Calculated properties

PbO2 (plumbic oxide) in I41/amd / HSE / volume: 15.7 Å³ per atom [measured: PbO2 (P42/mnm): volume = 13.87 Å³/atom (diffraction)]
Ir2AuZn3 in P4/mmm / GGA-PBEsol / density of states within about 0.4 eV of the Fermi level: 0.398 states/eV per atom
Ti2TaCu3 in Pmmm / HSE (remark: doubtful: it relaxed to a cell whose proportions differ from the given one's by over 8%) / volume: 14.5 Å³ per atom
C40 tungsten silicide, uniaxial [11-20] strain of -0.8% / r²SCAN / volume: 13.3 Å³ per atom [measured: unstrained WSi2 (I4/mmm): volume = 13.48 Å³/atom (diffraction)]
HfTi2FeOs2Al6 in Imm2 / r²SCAN / highest zone-centre vibration of the computed cell: 414.8 cm⁻¹ / energy of mixing from HfTi2Os3Al6 and HfTi2Fe3Al6 in the Imm2 structure: -8.058 meV/atom
VW2MoSi8 in P4/mmm / GGA-PBEsol (remark: without LO-TO splitting) / highest zone-center phonon frequency: 439 cm⁻¹
BeAlGaTe3Se in P1 / PET-OMAD-S (machine-learned potential) / transverse speed of sound in a polycrystal: 2.220 km/s / elastic Debye temperature: 245.8 K
V3W5 in Im-3m, +1.5% biaxial strain in the (110) plane, other dimensions held / GGA-PBEsol / density of states within about 0.2 eV of the Fermi level: 0.572 states/eV per atom / energy relative to the unstrained cell: 12.57 meV/atom / mean in-plane stress, positive in tension: 8.858 GPa
Cs3F2Br in P-3m1, (10-10) biaxial strain, ε = -1.5% / r²SCAN / lowest optical phonon at the zone centre (negative if imaginary): 41.87 cm⁻¹ / mean electronic relative permittivity: 2.449 / long-wavelength refractive index (mean over directions): 1.565
1T-palladium diselenide in P-3m1, 5 GPa / PET-MAD-S 1.6 (machine-learned potential) (remark: without LO-TO splitting) / highest zone-center phonon frequency: 243 cm⁻¹ [measured: PdSe2 (orthorhombic puckered pentagonal layered, Pbca) at ambient pressure: highest zone-centre phonon = 271.5 cm⁻¹ (300 K, Raman)]
Cu2ZnI4 in I-42m / G0W0+BSE / refractive index at 589 nm with excitons: 2.511
ZrTi2S3Se3 in P3m1, on the lattice of ZrSn2S3Se3 / r²SCAN / computed band gap: 0.32 eV
GeTe2 (germanium ditelluride) in I4/mmm, same cell size and shape as SnTe2 / SCAN+rVV10 / density of states within about 0.2 eV of the Fermi level: 0.439 states/eV per atom
Ir2CuZn in C2/m / HSE / lowest optical phonon at the zone centre (negative if imaginary): 94.72 cm⁻¹
NaBaBi in F-43m / GGA-PBEsol / lowest optical phonon at the zone centre (negative if imaginary): 95.68 cm⁻¹ / birefringence (extraordinary less ordinary index): 0.000
Sn2SiGe4C in Cm / HSE (remark: doubtful: it includes the strain energy of another functional's geometry) / energy of mixing from Sn2Si5C and Sn2Ge5C in the Cmm2 structure: -13.89 meV/atom